{"compound": "NiCoO(PO4)", "space_group": "C2/c", "method": "r²SCAN+U", "volume [Å³/atom]": 10.6}
{"compound": "Na2NiS2", "space_group": "Ibam", "method": "r²SCAN+rVV10", "volume [Å³/atom]": 19.5}
{"compound": "TiOsSi", "space_group": "Ima2", "method": "DFT (r2SCAN)", "volume [Å³/atom]": 14.2}
{"compound": "B-type Nd2O3", "method": "DFT (r2SCAN)", "volume [Å³/atom]": 15.8, "experiment": "Nd2O3 (P321): volume 15.35 Å³/atom (diffraction)"}
{"compound": "Th3NiRu2", "space_group": "Cmcm", "method": "DFT (r2SCAN)", "volume [Å³/atom]": 22.2}
{"compound": "Th2Bi", "space_group": "I4/mmm", "method": "r²SCAN+rVV10", "volume [Å³/atom]": 31.6}
{"compound": "Zr5Be2C5", "space_group": "R-3m", "method": "DFT (r2SCAN)", "volume [Å³/atom]": 11.8}
{"compound": "Cs3Sb7", "space_group": "R3m", "method": "HSEsol", "volume [Å³/atom]": 46.3}
{"compound": "Lu2CoHfO6", "space_group": "P2_1/c", "method": "r²SCAN+U", "volume [Å³/atom]": 11.9}
{"compound": "SiPN3", "space_group": "P2_1", "method": "r²SCAN+rVV10", "volume [Å³/atom]": 11.1}
{"compound": "LaRh3Be2", "space_group": "P6/mmm", "method": "DFT (r2SCAN)", "volume [Å³/atom]": 14.7}
{"compound": "RbTl4Cl5", "space_group": "Pmn2_1", "method": "r²SCAN+rVV10", "volume [Å³/atom]": 31.8}
{"compound": "Pb2TiTcO6", "space_group": "Imm2", "method": "DFT (r2SCAN)", "volume [Å³/atom]": 13.7}
{"compound": "Pd5In4", "space_group": "P-3m1", "method": "DFT (r2SCAN)", "volume [Å³/atom]": 17.2}
{"compound": "USbAs", "space_group": "I4/mmm", "method": "r²SCAN+rVV10", "volume [Å³/atom]": 24.7, "experiment": "USbAs (P4/nmm): volume 24.32 Å³/atom (diffraction)"}
{"compound": "Y6CoTe2", "space_group": "P-62m", "method": "DFT-PBE", "volume [Å³/atom]": 26.6}
{"compound": "HfIr2Sn2Sb", "space_group": "P-4m2", "method": "DFT (r2SCAN)", "volume [Å³/atom]": 21.2}
{"compound": "Li8Sb2O8(O2)", "space_group": "P-1", "method": "DFT (r2SCAN)", "volume [Å³/atom]": 9.6}
{"compound": "NiMoO3F", "space_group": "Cc", "method": "r²SCAN+U", "volume [Å³/atom]": 11.1}
{"compound": "BaMnO2", "space_group": "P3_121", "method": "DFT-PBE", "volume [Å³/atom]": 17.0}
{"compound": "AgNbSe2", "space_group": "P6_3/mmc", "method": "DFT (r2SCAN)", "volume [Å³/atom]": 20.0}
{"compound": "Cs2Pd3Te4", "space_group": "Fmmm", "method": "DFT (r2SCAN)", "volume [Å³/atom]": 34.5}
{"compound": "K2PtAt6", "space_group": "I4/mmm", "method": "r²SCAN+rVV10", "volume [Å³/atom]": 40.3}
{"compound": "RaSr2I2Br4", "space_group": "P-3m1", "method": "vdW-DF3-opt2", "volume [Å³/atom]": 38.3}